DFT results

[DFT-LDA] rhombohedral Al2SeS in R3m, rhombohedral: CBM effective mass = 0.44 m₀
[r2SCAN+rVV10] trigonal Mo2SSe3 in P-3m1, trigonal, P-3m1 atomic arrangement with 20% mixed pairs: energy difference ΔE with respect to the P3m1 ordered configuration = 0.922 meV per atom
[SevenNet-l3i5 (machine-learned potential)] monoclinic Cu2As2O7 in C2, monoclinic, +2% biaxial strain in (100), no Poisson relaxation (remark: not the ground state): ΔE vs. the undeformed cell = 5.973 meV per atom, mean in-plane stress σ∥ (positive = tensile) = 3.489 GPa
[DFT-LDA] rock-salt PbTe, ε_biax = -0.5% in the (110) plane (remark: doubtful): ε∞ (isotropic average) = 28.82, static refractive index n(0) averaged over directions = 5.369 [lab value: unstrained PbTe (Fm-3m): electronic permittivity = 32.8 (low temperature), refractive index = 5.48 (at 18520 nm)]
[DFT (PBEsol)] trigonal AuYOTe in P3m1, trigonal: DOS near EF (about ±0.2 eV) = 0.343 states/eV per atom, Fermi-surface average of vF = 2.989 10⁵ m/s
[DFT (PBEsol)] cubic SnS in Fm-3m, cubic, lattice parameters set to GeS values: average nearest-neighbor distance = 2.666 Å, avg. NN distance at the Sn site (6 neighbors) = 2.666 Å
[PET-OMat-S (machine-learned potential)] hexagonal AgYSi in P-62m, hexagonal: average volume per atom = 20.1 Å^3/atom
[DFT (PBE)] monoclinic NiCoGeSi in Pm, monoclinic: average volume per atom = 12.8 Å^3/atom
[PET-OMAD-S (machine-learned potential)] monoclinic Mo3WN4 in P2/m, monoclinic: Voigt–Reuss–Hill shear modulus = 202.9 GPa, E_Hill = 510.7 GPa, Poisson's ratio νH in the Hill approximation = 0.258, longitudinal acoustic velocity (polycrystalline average) = 7.475 km s⁻¹, isotropic aggregate VS = 4.267 km s⁻¹, Debye temperature ΘD from the average sound velocity = 659.0 K
[r2SCAN+rVV10] trigonal BeCdSSe in P3m1, trigonal: average volume per atom = 20.8 Å^3/atom
[AM05] AuCu3-type Bi3La: DOS near EF (about ±0.2 eV) = 0.563 states/eV per atom
[r2SCAN+rVV10] CsCl-type AlIr (remark: doubtful): DOS near EF (about ±0.2 eV) = 0.202 states/eV per atom
[r2SCAN+SOC] trigonal MoSiC2 in P3m1, trigonal: formation energy from the elements = 0.21 eV per atom
[PET-MAD-S 1.6 (machine-learned potential)] trigonal SiSn in P-3m1, trigonal: formation energy from the elements = 0.20 eV per atom
[DFT (PBEsol)] orthorhombic SnTiPb2O6 in Pmm2, orthorhombic, P = 4 GPa: computed energy band gap = 2.37 eV
[DFT (PBEsol)] Al2MgO4 spinel: Voigt–Reuss–Hill shear modulus = 98.45 GPa, E_Hill = 252.2 GPa, elastic modulus C11 = 267.9 GPa, elastic modulus C12 = 154.1 GPa, elastic modulus C44 = 142.1 GPa [lab value: shear modulus = 108 GPa (spinel, single crystal, 298 K, Hill average from single-crystal elastic constants), Young's modulus = 238 GPa (spinel, ceramic, 298 K), C11 = 282.9 GPa (spinel, single crystal, MHz ultrasonics), C12 = 155.4 GPa (spinel, single crystal, MHz ultrasonics), C44 = 156.22 GPa (spinel, single crystal, 298 K, adiabatic, synthetic crystal, Brillouin scattering)]
[DFT (PBEsol)] tetragonal Ta2RuTiPb4O12 in I4/mmm, tetragonal: average volume per atom = 12.7 Å^3/atom
[PET-MAD-S 1.6 (machine-learned potential)] monoclinic Ni3CoSi4 in Pm, monoclinic, ε_biax = +3% in the (100) plane: average volume per atom = 12.2 Å^3/atom
[WC] 2H-GaCuO2, ε_biax = +0.5% in the (11-20) plane: computed Eg (direct) = 1.772 eV [lab value: unstrained GaCuO2 (Pna21): band gap = 1.47 eV (powder, diffuse reflectance absorption edge)]
[DFT (PBE)] rhombohedral VNb4N5 in R-3m, rhombohedral: average volume per atom = 10.4 Å^3/atom
[PET-OMat-S (machine-learned potential)] tetragonal Ni3Co4Fe7 in P4/mmm, tetragonal, P = 4 GPa: average volume per atom = 11.0 Å^3/atom
[AM05] WMoO6 in P4mm, +1% biaxial strain in the (001) plane: computed energy band gap = 0.00 eV
[r2SCAN meta-GGA] tetragonal ScLaGe in I4/mmm, tetragonal: DOS near EF (about ±0.2 eV) = 1.129 states/eV per atom
[rev-vdW-DF2] orthorhombic GeS in Pnma, orthorhombic, ε_biax = +1% in the (100) plane: average volume per atom = 21.2 Å^3/atom [lab value: unstrained GeS (Pnma): volume = 20.54 Å³/atom (diffraction)]